First-principles data

With DFT (r2SCAN), we obtain for a (111) slab of L12 YIn$_{3}$ (5.3 Å thick layer) a work function φ of 3.53 eV.

Calculations on a 2D sheet of Hf1 S2 Te1 (space group P2$_{1}$/m, #11) (2 layers thick) with PBE+D3(BJ) yield a work function φ of 4.59 eV.

With DFT (PBEsol), we obtain for a (11$\bar{2}$0) slab of Ag1 Al1 Cu1 (space group P3m1, #156) (4.2 Å thick layer) a work function φ of 4.53 eV.

Calculations on a (001)-cut slab of Cu1 Ni3 Sn2 (approximately 13 Å in thickness, {001}-oriented in the parent tetragonal frame, indium in place of the outermost tin) with PBEsol+SOC yield a work function φ of 4.32 eV.

With DFT (PBE), we obtain for the (001) surface of CoPtSi2 (space group P21) (9.4 Å film) a work function φ of 5.10 eV.

Calculations on a (100) slab of Al2 As1 Ga1 N2 (space group I$\bar{4}$m2, #119) (8.4 Å thick layer) with DFT (r2SCAN) yield a work function φ of 3.66 eV.

Calculations on a (001) slab of MnP-type nickel monosilicide (space group Pnma, #62) (5.5 Å thick layer) with RPBE yield a work function φ of 4.02 eV. Experimentally, NiSi (Pnma) has a work function of 4.82 eV.

With DFT (PBEsol), we obtain for a (110) slab of C1 N1 Sc2 (space group P4/mmm, #123) (9.2 Å thick layer) a work function φ of 4.20 eV.

With vdW-DF2, we obtain for a (110) slab of B2 NiMn (space group Pm$\bar{3}$m, #221) (4.1 Å thick layer) a work function φ of 4.29 eV.

Calculations on a (111) slab of Pd (palladium) (11.2 Å thick layer) with DFT (r2SCAN) yield a work function φ of 5.25 eV. Measurements on it find a work function of 5.55 eV ((111) face).

Calculations on a (100) slab of khatyrkite (Al$_{2}$Cu) (12.2 Å thick layer) with DFT (r2SCAN) yield a work function φ of 4.49 eV.

With DFT-LDA, we obtain for a (001) slab of NaCl-type indium(III) arsenide (17.3 Å thick layer) a work function φ of 4.83 eV. When InAs (zincblende, F-43m) is measured, the work function is 4.55 eV.

Calculations on a (11$\bar{2}$0) slab of C2 Si1 Ta1 (space group R3m, #160) (8.0 Å thick layer) with DFT (r2SCAN) yield a work function φ of 4.15 eV.

With DFT (PBEsol), we obtain for a (001) slab of Ge6 Nb1 Ta2 (space group C222, #21) (20.4 Å thick layer) a work function φ of 4.47 eV.

Calculations on a (010) slab of C3 Hf2 Ti1 (space group Cmmm, #65) (20.3 Å thick layer) with r²SCAN+rVV10 yield a work function φ of 4.37 eV.

With DFT-LDA, we obtain for a 2D sheet of Mo1 Nb1 S4 (space group Cm, #8) (3 layers thick) a work function φ of 6.30 eV.